Simulation summary

* Ta8Ru3Cu5 in P4mm: r²SCAN volume 15.3 Å³/atom
* CuPbF6 in P-3: r²SCAN volume 14.0 Å³/atom
* W2Mo2CrN5 in P3m1, +1.5% uniaxial strain along [0001]: GAM volume 10.0 Å³/atom
* La2Al4Si4ON in P4/mmm: MACE-MPA-0 (machine-learned potential) (remark: doubtful: it relaxed to a cell whose proportions differ from the given one's by over 8%) volume 16.5 Å³/atom
* Fe2Sb3 in R-3c, under biaxial strain of +0.75% in the (0001) plane: PBEsol volume 18.9 Å³/atom
* La4Pt2Pd2As3P in C2, under biaxial strain of +2% in the (001) plane: r²SCAN volume 22.7 Å³/atom
* Mo3PtB4 in Pmmm, uniaxial strain ε = +0.5% along [100]: r²SCAN volume 10.4 Å³/atom
* Mn3SnN in Cmcm: HISS (remark: doubtful: it relaxed to a cell whose proportions differ from the given one's by over 8%) volume 16.6 Å³/atom
* Mn2IrCo2PdAl2 in Imma: PBEsol volume 12.6 Å³/atom
* SnGeO4 in Cmmm, under biaxial strain of -2.4% in the (100) plane: rigid-ion Morse (force field) volume 10.3 Å³/atom
* AuAlSiO4 in I-4: SevenNet-0+D3(BJ) (machine-learned potential) volume 14.0 Å³/atom
* β-HgS in F-43m: vdW-DF-cx volume 26.1 Å³/atom; vs expt.: volume = 25.05 Å³/atom (diffraction)